When a neutral $\mathrm{V_{Ni}}$ center (site 1 of 2) in Ni$_3$Fe intermetallic in I4/mmm, tetragonal (32-atom cell) is calculated with PBE, the density of states within about 0.4 eV of the Fermi level is 0.981 states/eV per atom, the spin polarisation near the Fermi level is -53.21 %, the net spin moment of the cell is 35.86 μB and the largest spin moment on one atom is 2.860 μB.
When InGaTe2 in R-3m is calculated with r2SCAN, the density of states within about 0.4 eV of the Fermi level is 0.391 states/eV per atom.
When a $\mathrm{P_{S}}$ center (next to 3 Nb) in NbWS$_2$Se$_2$ in P3m1, trigonal (1 in 8) is calculated with GFN1-xTB (tight binding) (remark: doubtful: it relaxed to a cell whose proportions differ from the given one's by over 8%), the density of states within about 0.4 eV of the Fermi level is 0.386 states/eV per atom.
When hafnium tantalum niobium carbide (HfTa$_2$NbC$_4$) in Cmmm, orthorhombic is calculated with PBE, the density of states within about 0.4 eV of the Fermi level is 0.309 states/eV per atom, the shear modulus (Hill average) is 209.4 GPa, the Young's modulus (Hill average) is 509.1 GPa and the Poisson's ratio (Hill average) is 0.216.
When TaW in Cmmm is calculated with r2SCAN, the density of states within about 0.4 eV of the Fermi level is 0.720 states/eV per atom.
When a $\mathrm{S_{Se}}$ center in Se in Pm-3m, cubic (1 in 64) is calculated with SCAN, the density of states within about 0.4 eV of the Fermi level is 0.495 states/eV per atom.
When a neutral $\mathrm{Ti_{Ta}}$ center in titanium niobium tantalum carbide (TiNb$_2$TaC$_4$) in P2/m, monoclinic (32-atom cell) is calculated with PBEsol, the density of states within about 0.4 eV of the Fermi level is 0.329 states/eV per atom.
When a neutral $\mathrm{v_{O}}$ center (next to 1 Hf, 1 Ti and 1 V) in hafnium titanium vanadium oxide (HfTi$_2$VO$_8$) in Cmmm, orthorhombic (24-atom cell) is calculated with PBEsol (remark: doubtful: the average over energy may be far from the value at the Fermi level itself, and can even change the other way), the density of states within about 0.4 eV of the Fermi level is 0.338 states/eV per atom.
We ran r2SCAN on a $\mathrm{N_{O}}$ center in zinc-blende CuO (6.25% N) and found that its density of states within about 0.4 eV of the Fermi level is 0.994 states/eV per atom.
As measured, NiAl (Pm-3m) has a shear modulus of 76 GPa, a Young's modulus of 188 GPa, a C11 of 204.6 GPa (single crystal), a C12 of 143 GPa (B2, single crystal, 298 K) and a C44 of 112 GPa (B2, single crystal, 298 K). We ran PBEsol on B2 NiAl in Pm-3m, cubic and found that its density of states within about 0.4 eV of the Fermi level is 0.426 states/eV per atom, its shear modulus (Hill average) is 76.63 GPa, its Young's modulus (Hill average) is 200.4 GPa, its elastic constant C11 is 223.8 GPa, its elastic constant C12 is 148.3 GPa and its elastic constant C44 is 122.6 GPa.
We ran PBEsol on a $\mathrm{Al_{Fe}}$ center (next to 6 Fe and 5 Ge) in iron germanide (Fe$_3$Ge$_2$) in P-6m2, hexagonal (11.1% Al) and found that its density of states within about 0.4 eV of the Fermi level is 0.812 states/eV per atom, its spin polarisation near the Fermi level is -35.92 %, its net spin moment of the cell is 11.99 μB and its largest spin moment on one atom is 1.786 μB.
When a neutral Si-on-C antisite (next to 4 Si) in WSiC2 in P3m1 (32-atom cell) is calculated with PBEsol, the density of states within about 0.4 eV of the Fermi level is 0.329 states/eV per atom.